Calculated properties

AlGe2TaO6 in Fm-3m | PBEsol | volume: 11.2 Å³/atom
NaP in P4/mmm | MACE-MPA-0 (machine-learned potential) | shear modulus (Hill average): 21.89 GPa | Young's modulus (Hill average): 55.92 GPa | elastic constant C11: 73.00 GPa | elastic constant C12: 19.93 GPa | elastic constant C13: 22.53 GPa | elastic constant C33: 106.8 GPa
Pb2STe in R-3m, -0.5% biaxial strain in the (11-20) plane | optB88-vdW | volume: 32.0 Å³/atom
lonsdaleite-type Sn | PBE | volume: 36.4 Å³/atom [measured: Sn (I41/amd): volume = 27.05 Å³/atom (diffraction)]
HfZrO4 in Pmmn | AM05 | calculated smallest direct gap: 4.152 eV
HfTaTi2O8 in Pmmm | vdW-DF-cx | magnetic moment: 0.03 μB/atom
FeAs in P6<sub>3</sub>/mmc, No. 194 | PBEsol | density: 8.048 g/cm³ | mean distance to the nearest neighbour: 2.399 Å | lattice constant a: 3.586 Å | lattice constant c: 4.846 Å | mean distance from the Fe site to its 8 nearest neighbours: 2.405 Å [measured: FeAs (Pnma): density = 7.83 g/cm³ (298 K)]
Li<sub>2</sub>Ni<sub>3</sub>C in P4<sub>3</sub>32, No. 212 | PBE | formation energy: -0.12 eV/atom
In3GaAs4 in P-43m | PBE | volume: 28.1 Å³/atom
Ga2AlSb3 in P3m1 | RPBE (remark: doubtful: it includes the strain energy of another functional's geometry) | formation energy: -0.19 eV/atom
SrPbTiSnO<sub>6</sub> in P4mm, No. 99 | revPBE | calculated smallest direct gap: 2.685 eV
HgBr in Fm-3m, No. 225 | r2SCAN+D3(BJ) | mean distance to the nearest neighbour: 3.061 Å | lattice constant a: 6.121 Å | shortest distance from Hg to another atom: 3.061 Å
ScAlN<sub>2</sub> in P3m1, No. 156, +3% biaxial strain in the (0001) plane | PBE | volume: 12.7 Å³/atom
HfWTi2Si4 in Pm | PET-MAD-S 1.6 (machine-learned potential) | lowest optical phonon at the zone centre (negative if imaginary): 114.3 cm⁻¹
Tl<sub>2</sub>SrPbI<sub>6</sub> in C2/m, No. 12, -3% biaxial strain in the (001) plane | PBE | calculated band gap: 2.42 eV
Cd3ZnS2Se2 in Pm | HSE06@PBE | calculated band gap: 1.45 eV
KBiTi<sub>2</sub>O<sub>6</sub> in Pmm2, No. 25 | PBE | calculated band gap: 2.64 eV [measured: K0.5Bi0.5TiO3 (alloy, P4mm): optical gap = 3.01 eV (ceramic, direct, UV-visible)]
Sm2Mn2Pb in P4/mbm | PBE | volume: 23.8 Å³/atom
Cd5S2SeTe2 in R3m, -2% biaxial strain in the (0001) plane | MACE-MPA-0 (machine-learned potential) | energy relative to the unstrained cell: 5.644 meV/atom | mean in-plane stress, positive in tension: -1.475 GPa
Ge<sub>2</sub>Sc<sub>2</sub>Te<sub>5</sub> in R3m, No. 160, at 1 GPa | rev-vdW-DF2 | lattice constant a: 4.056 Å | lattice constant c: 52.96 Å | density: 5.765 g/cm³ | mean distance to the nearest neighbour: 2.831 Å | shortest distance from Te to its first shell of neighbours: 2.774 Å | longest distance from Te to its first shell of neighbours: 3.000 Å
AlB2-type ScB<sub>2</sub> in P6/mmm, No. 191, -1.5% uniaxial strain along [1-100] | PBEsol | lattice constant a: 3.091 Å | lattice constant c: 3.489 Å | density: 3.799 g/cm³ | mean distance to the nearest neighbour: 2.015 Å | shortest distance from B to its first shell of neighbours: 1.778 Å | longest distance from B to its first shell of neighbours: 1.799 Å [measured: unstrained ScB2 (AlB2 type, P6/mmm): density = 3.665 g/cm³ (calculated from lattice constants, X-ray); unstrained ScB2 (hexagonal, P6/mmm): a = 3.146, c = 3.518 Å]
Lu<sub>2</sub>CdSe<sub>4</sub> in Fd-3m, No. 227, +1.5% biaxial strain in the (110) plane, other dimensions held | PET-OMat-S (machine-learned potential) | energy relative to the unstrained cell: 4.754 meV/atom | mean in-plane stress, positive in tension: 1.746 GPa
W<sub>2</sub>As<sub>3</sub> in C2/m, No. 12, +1.6% uniaxial strain along [100], other dimensions held | r2SCAN+rVV10 | calculated band gap: 0.00 eV [measured: unstrained W2As3 (C2/m): band gap = 0 eV (metallic, no gap)]
BaSrZr<sub>2</sub>S<sub>6</sub> in P-6m2, No. 187, at 0.5 GPa | PBEsol | volume: 23.6 Å³/atom